DFT results

tetragonal ScVSi in P4/nmm, No. 129 by PBE => formation energy -0.64 eV per atom
monoclinic AgCuO$_2$ in C2/m, No. 12 by PBE => volume 13.4 Å³ per atom [measured: AgCuO2 (R-3m): volume 12.39 Å³/atom (diffraction)]
NaInS2 in I41/amd by PBE => computed band gap 1.56 eV [measured: NaInS2 (R-3m): band gap 2.3 eV]
RbAlGe3O8 in P42/m by r2SCAN+rVV10 => shear modulus 85 GPa, Young's modulus 220 GPa